BeHgZnS<sub>3</sub> (Imm2)
functional: LAK
remark: doubtful: it includes the strain energy of another functional's geometry
formation energy: -0.72 eV/atom

VRh3 (Pm-3m)
functional: PET-OMAD-S (machine-learned potential)
average volume per atom: 13.2 Å³ per atom
experiment: volume 13.55 Å³/atom (diffraction)

In3Al2P3As2 (R3m), at 1.5 GPa
functional: PET-MAD-S 1.6 (machine-learned potential)
remark: without LO-TO splitting
top zone-centre optical mode: 442 cm⁻¹

Ba<sub>4</sub>Zn (I4/m)
functional: r²SCAN
remark: without LO-TO splitting
top zone-centre optical mode: 97 cm⁻¹

FeCoAl2 (Fm-3m), at 10 GPa
functional: r²SCAN
B<sub>0</sub>: 240 GPa

Zr<sub>3</sub>C<sub>2</sub> (P-3m1)
functional: r²SCAN
remark: without LO-TO splitting
top zone-centre optical mode: 562 cm⁻¹

LaRu<sub>2</sub>Zn<sub>2</sub>C (P4/mmm)
functional: GGA-PBEsol
lowest ω<sub>opt</sub>(Γ) (< 0 if imaginary): 115.7 cm⁻¹

CaZnTa<sub>2</sub>N<sub>2</sub>O<sub>4</sub> (I-42m)
functional: GGA-PBEsol
orientationally averaged effective hole mass (harmonic average): 0.418 m_e
maximum phonon frequency at Γ (simulation cell): 941.6 cm⁻¹

WRu<sub>3</sub>O<sub>8</sub> (Immm)
functional: GGA-PBEsol
average volume per atom: 10.6 Å³ per atom

MnZnSe<sub>2</sub> (P-4m2)
functional: r²SCAN+rVV10
lattice constant a: 4.154 Å
c: 5.294 Å
D<sub>calc</sub>: 5.058 g cm⁻³
⟨d<sub>NN</sub>⟩: 2.521 Å
experiment: Zn0.5Mn0.5Se (alloy, wurtzite, P63mc): density 4.7869 g/cm³ (X-ray density, X-ray diffraction)

Zn<sub>4</sub>S<sub>3</sub>Se (P-4m2), at 8 GPa
functional: CHGNet 0.3.0 (machine-learned potential)
average volume per atom: 19.2 Å³ per atom

BeCd<sub>3</sub>S<sub>2</sub>Te<sub>2</sub> (R3m)
functional: PET-OMat-S (machine-learned potential)
formation energy: -0.52 eV/atom

LaHf<sub>2</sub>Zn (P4/mmm)
functional: r²SCAN
density of electronic states g(E) within roughly 0.2 eV on either side of the Fermi level: 0.646 states/eV per atom
avg. Fermi velocity v<sub>F</sub>: 3.332 10⁵ m/s
free-carrier plasma energy averaged over all directions: 3.557 eV
ħω_p,ab: 3.772 eV
orientation-averaged ρλ product: 17.59 10⁻¹⁶ Ω m²
bulk resistivity × MFP, basal plane: 15.95 10⁻¹⁶ Ω m²

WAl (P4/mmm), on the lattice of TiAl
functional: LDA
density of electronic states g(E) within roughly 0.2 eV on either side of the Fermi level: 0.834 states/eV per atom
avg. Fermi velocity v<sub>F</sub>: 5.605 10⁵ m/s

PbCr2O6 (P-31m)
functional: SevenNet-l3i5 (machine-learned potential)
remark: doubtful: it relaxed to a cell whose proportions differ from the given one's by over 8%; without LO-TO splitting
top zone-centre optical mode: 565 cm⁻¹

LiCo<sub>2</sub>Si (Fm-3m)
functional: GGA-PBEsol
average volume per atom: 9.9 Å³ per atom

TiWInC (P6<sub>3</sub>mc)
functional: LAK
density of electronic states g(E) within roughly 0.2 eV on either side of the Fermi level: 0.401 states/eV per atom

AlP (P42/mnm)
functional: r²SCAN
lattice constant a: 6.643 Å
c: 3.898 Å
D<sub>calc</sub>: 2.238 g cm⁻³
⟨d<sub>NN</sub>⟩: 2.355 Å
mean bond length at the Al site for 4-fold coordination: 2.372 Å
experiment: AlP (zincblende, F-43m): density 2.42 g/cm³ (298 K)

Ge<sub>3</sub>SnO<sub>6</sub> (R-3)
functional: GGA-PBEsol
remark: without LO-TO splitting
top zone-centre optical mode: 752 cm⁻¹

Na3SbS4 (I-43m)
functional: HSE
computed lowest direct bandgap: 3.249 eV

Sc<sub>4</sub>AsSb<sub>2</sub>Bi (P2/m), -2.4% biaxial strain in the (001) plane
functional: GGA-PBEsol
density of electronic states g(E) within roughly 0.2 eV on either side of the Fermi level: 0.202 states/eV per atom
elastic strain energy: 8.968 meV per atom
half-trace of the in-plane stress tensor (compression negative): -2.593 GPa

Sr5S4Se (C2/m)
functional: r²SCAN
formation energy: -2.46 eV/atom

Mn2Fe2HfZrSi4 (C222)
functional: AM05
remark: doubtful: it includes the strain energy of another functional's geometry
formation energy: -0.65 eV/atom

Ca2MgAsClI2 (Pm)
functional: r²SCAN
remark: without LO-TO splitting
top zone-centre optical mode: 337 cm⁻¹

CaZn<sub>3</sub>W<sub>4</sub>O<sub>16</sub> (P2)
functional: r²SCAN
lowest ω<sub>opt</sub>(Γ) (< 0 if imaginary): 64.79 cm⁻¹
mean high-frequency relative permittivity: 4.615
directionally averaged long-wavelength refractive index: 2.148

BaSrLa4Cd2O10 (I422), on the lattice of BaSrLa4Zn2O10
functional: HISS
computed lowest direct bandgap: 5.043 eV

InAlS<sub>2</sub> (C2/c)
functional: HSE12
computed VBM–CBM gap: 1.01 eV

TeAsCl (P6<sub>3</sub>mc), +2.4% uniaxial strain along [1-100], other dimensions held
functional: GAM
computed VBM–CBM gap: 1.15 eV

HgZn3S3Se (R3m)
functional: HSE
remark: without LO-TO splitting
top zone-centre optical mode: 333 cm⁻¹

YScCSe (P-6m2)
functional: GGA-PBEsol
average volume per atom: 17.7 Å³ per atom

Ba<sub>3</sub>Pb<sub>2</sub>SnS<sub>6</sub> (C2)
functional: r²SCAN
average volume per atom: 30.2 Å³ per atom

La<sub>3</sub>FeO (Pm-3m)
functional: LDA+U
density of electronic states g(E) within roughly 0.4 eV on either side of the Fermi level: 1.136 states/eV per atom
degree of spin polarisation around E<sub>F</sub>: -26.08 %
maximum spin magnetic moment on a single atom: 3.543 Bohr magnetons